First-principles data

compound; theory; calculated Eg^dir [eV]; experiment
α-cristobalite silica; HSE06; 7.52; SiO2 (P42/mnm): optical gap 8.75 eV (single crystal, 290 K, optical absorption threshold)